FeNiBP (Pm), at 4 GPa
functional: PBEsol
V/N: 9.3 Å³ per atom

Sc2Y (R-3m)
functional: PET-MAD-S 1.6 (machine-learned potential)
V/N: 27.8 Å³ per atom

InGaTe2 (P-6m2)
functional: MACE-MPA-0+D3(BJ) (machine-learned potential)
V/N: 32.3 Å³ per atom

orthorhombic Fe$_2$MnPd$_7$Pt$_2$ (#25)
functional: PBE
V/N: 14.8 Å³ per atom

rock salt strontium selenide (#225)
functional: PBEsol
V/N: 29.9 Å³ per atom
experiment: volume = 30.23 Å³/atom (diffraction)

monoclinic ordered Sn$_{0.4}$Si$_{0.6}$ (#8), biaxial ε$_∥$ = -1%, (001) plane
functional: GFN1-xTB (tight binding)
V/N: 25.4 Å³ per atom

tetragonal ordered W$_{0.5}$Mo$_{0.5}$O$_3$ (#123)
functional: PBEsol
V/N: 13.7 Å³ per atom

hexagonal FH$_2$La (#191), under uniaxial strain of +0.8% in the [11-20] direction
functional: WC
V/N: 17.3 Å³ per atom

monoclinic BiCu$_2$S$_4$Sb (#11), under uniaxial strain of +1.2% in the [010] direction
functional: PBE
V/N: 22.0 Å³ per atom

B1 cadmium(II) oxide
functional: r²SCAN
V/N: 13.2 Å³ per atom
experiment: volume = 12.94 Å³/atom (diffraction)

marcasite FeS2 (Pnnm)
functional: r²SCAN
V/N: 13.5 Å³ per atom
experiment: volume = 13.61 Å³/atom (diffraction)

orthorhombic FeMn$_5$Sn$_2$ (#38), under uniaxial strain of -1% in the [010] direction
functional: PBEsol
V/N: 13.1 Å³ per atom

zinc blende aluminum arsenide (#216)
functional: r²SCAN
V/N: 22.9 Å³ per atom
experiment: volume = 22.67 Å³/atom (diffraction)

TaW3 (Ama2)
functional: PBE
V/N: 16.9 Å³ per atom

V2SSe3 (P3m1), +1% biaxial strain in the (0001) plane
functional: LDA
V/N: 18.4 Å³ per atom

tetragonal Ge$_2$PbSi (#115), under uniaxial strain of +0.5% in the [110] direction
functional: PET-MAD-S 1.6 (machine-learned potential)
V/N: 26.3 Å³ per atom

Co3Sn2 (R-3m), +3% biaxial strain in the (0001) plane
functional: SevenNet-0 (machine-learned potential)
V/N: 15.9 Å³ per atom

trigonal C$_3$GeSn$_4$ (#156)
functional: LDA
V/N: 17.7 Å³ per atom

bcc molybdenum
functional: LDA
V/N: 15.0 Å³ per atom
experiment: volume = 15.57 Å³/atom (diffraction)

BaCaGa2Bi2 (P2/m)
functional: PET-MAD-S 1.6 (machine-learned potential)
V/N: 31.4 Å³ per atom

tetragonal Al$_{10}$TaTi$_2$W$_3$ (#99)
functional: PET-MAD-S 1.6 (machine-learned potential)
V/N: 15.4 Å³ per atom

trigonal ordered Ge$_{0.625}$Si$_{0.375}$ (#156), under uniaxial strain of -0.5% in the [11-20] direction
functional: PW91
V/N: 22.5 Å³ per atom

cubic Al$_4$CdCuO$_8$ (#216)
functional: SevenNet-l3i5 (machine-learned potential)
V/N: 10.3 Å³ per atom

full-Heusler Co$_2$SnTi
functional: PBE
V/N: 14.1 Å³ per atom
experiment: volume = 14.02 Å³/atom (diffraction)

orthorhombic boron nitride (#42), biaxial ε$_∥$ = +0.75%, (010) plane
functional: LDA
V/N: 9.0 Å³ per atom
experiment: unstrained BN (F-43m): volume = 5.91 Å³/atom (diffraction)

rock-salt InN (Fm-3m)
functional: LDA
V/N: 12.2 Å³ per atom
experiment: InN (P63mc): volume = 15.39 Å³/atom (diffraction)

orthorhombic ordered GaAs$_{0.25}$P$_{0.75}$ (#38)
functional: SevenNet-l3i5 (machine-learned potential)
V/N: 21.4 Å³ per atom

Ti2Ni (Fd-3m), at 3 GPa
functional: PET-MAD-S 1.6 (machine-learned potential)
V/N: 14.5 Å³ per atom
experiment: Ti2Ni (Fd-3m) at ambient pressure: volume = 15.11 Å³/atom (diffraction)

ScAlO3 (R32), -1.5% biaxial strain in the (11-20) plane
functional: PBEsol
V/N: 9.9 Å³ per atom
experiment: unstrained ScAlO3 (Pnma): volume = 9.30 Å³/atom (293 K, diffraction)

hexagonal INbP (#187)
functional: rev-vdW-DF2
V/N: 25.2 Å³ per atom

trigonal HgSe$_2$Te$_4$Zn$_5$ (#156)
functional: PET-OMat-S (machine-learned potential)
V/N: 28.7 Å³ per atom

B2 TiRu (Pm-3m)
functional: LDA
V/N: 13.8 Å³ per atom
experiment: volume = 14.42 Å³/atom (diffraction)